Simulation summary

1. Al2Cu [P-3m1]: DFT (PBEsol) average volume per atom 14.3 A^3/atom; vs experiment: Al2Cu (I4/mcm): volume 14.96 Å³/atom (diffraction)
2. Sr2TiHfO6 [I4/m]: r2SCAN meta-GGA (remark: doubtful: it includes the strain energy of another functional's geometry) ΔEf -3.60 eV atom⁻¹
3. CoPdSi2 [P21], (100)-oriented surface, thickness t = 4.6 Å: DFT (PBE) E_surf 0.93 J/m²
4. β-MoB2 [R-3m], (11-20) surface, 9.1 Å film: DFT (PBE) average distance from each atom to its closest neighbor 1.902 Å, film thickness (nucleus to nucleus) 7.697 Å, shortest interatomic contact 1.663 Å